DFT results

Crystal	Space group	Case	Theory	Remark	Result	measured
Ta₃Bi₄	I4/mmm, #139	-	WC	-	calculated band gap E_g 0.00 eV	-
HgSnBi2	Fm-3m	-	r2SCAN meta-GGA	-	mass per unit volume 10.60 g/cm^3; average nearest-neighbor distance 3.347 Å; cell length a 7.731 Å; average distance from the Hg site to its 8 nearest neighbors 3.347 Å	-
Mo₄PtNi	P2/m, #10	-	r2SCAN meta-GGA	-	atomic volume 14.7 Å3/atom	-
Li2KICl2	I-42m	on the lattice of Li2TlICl2	DFT-LDA	-	effective mass of electrons 0.50 m_e	-
Zr₂InN	P6₃/mmc, #194	-0.5% uniaxial strain along [0001]	CHGNet 0.3.0 (machine-learned potential)	-	atomic volume 17.9 Å3/atom	-
KCd₂InS₄	I-42m, #121	-	revM06	-	calculated lowest direct band-gap energy E_dir 3.726 eV	-
WTi	Cmm2, #35	on the lattice of WMo	DFT (PBEsol)	-	near-Fermi-level density of states (DOS, window half-width ≈ 0.2 eV) 1.344 states/eV per atom	-
CdZr₃Se	Cmcm, #63	-	r2SCAN meta-GGA	-	mass per unit volume 6.918 g/cm^3; average nearest-neighbor distance 2.698 Å; cell length a 3.489 Å; cell length b 12.92 Å; c 9.905 Å; average distance from the Se site to its 6 nearest neighbors 2.654 Å	-
In₄Ga₂Se₅S	P3m1, #156	-1.2% uniaxial strain along [1-100]	PET-MAD-S 1.6+D3(BJ) (machine-learned potential)	-	energy difference ΔE with respect to the unstrained lattice 0.805 meV atom⁻¹; σ_uniaxial (tensile > 0) -0.815 GPa	-
Sr₂InBiO₂Te₃	Cm, #8	-	SevenNet-l3i5 (machine-learned potential)	without LO-TO splitting	top zone-centre optical mode 516 cm⁻¹	-
TeSe₂	C2, #5	-	DFT-LDA	doubtful: it relaxed to a cell whose proportions differ from the given one's by over 8%	G_VRH 28.80 GPa; VRH Young's modulus 73.17 GPa; Poisson's ratio from the Hill-averaged bulk and shear moduli 0.270	-
NiAs-type scandium monotelluride	-	-	DFT (PBEsol)	doubtful	average v_F 3.114 10⁵ m/s	-
Co₄Pt	I4/m, #87	spins 120° spiral	vdW-DF-cx	-	near-Fermi-level density of states (DOS, window half-width ≈ 0.4 eV) 2.134 states/eV per atom; maximum local spin moment 0.943 μ_B; energy referenced to the solution from a parallel initial spin alignment 170.1 meV per Co atom	-
ZrV₂Se₄Te₂	P3m1, #156	no spin	rev-vdW-DF2	-	atomic volume 22.7 Å3/atom	-
CaCoNiSi₂	Imma, #74	-	SevenNet-0 (machine-learned potential)	-	ΔE_f -0.65 eV atom⁻¹	-
LiHg₂TlTe₄	P1, #1	-	HSE06 hybrid DFT	doubtful: it includes the strain energy of another functional's geometry	ΔE vs. I-42m order 3.852 meV atom⁻¹	-
FeNi₂Sb	Fm-3m, #225	-	r2SCAN meta-GGA	not the ground state	atomic volume 13.3 Å3/atom	-
Cd3Hg5O8	P1	at 4 GPa	evGW0@PBEsol	-	calculated lowest direct band-gap energy E_dir 1.392 eV	-
FeRh₄ZnCd₂	P4/mmm, #123	-	r2SCAN meta-GGA	not the ground state	atomic volume 14.8 Å3/atom	-
Sc₆WO₁₂	R-3, #148	+2% uniaxial strain along [1-100], other dimensions held	DFT (PBEsol)	doubtful	hole effective mass m_h* harmonically averaged over directions 1.048 m_e	-
Zr₂GeC MAX phase	-	+2.25% biaxial strain in the (0001) plane	DFT-LDA	-	atomic volume 16.3 Å3/atom	-
tetragonal YC2	I4/mmm	-	DFT-LDA	-	atomic volume 13.0 Å3/atom	volume 13.95 Å³/atom (diffraction)
Cu₄ZnCdGe₂S₂Se₆	Cm, #8	at 4.5 GPa	HSE06 hybrid DFT	-	calculated lowest direct band-gap energy E_dir 1.271 eV	-
Mg3CdN2O	P4/mmm	-	HSE06 hybrid DFT	-	atomic volume 11.8 Å3/atom	-